Simulation summary

## eta2-AlCu [C2/m]
EAM (force field) results
atomic volume: 13.4 Å³ per atom
experiment: volume = 14.03 Å³/atom (diffraction)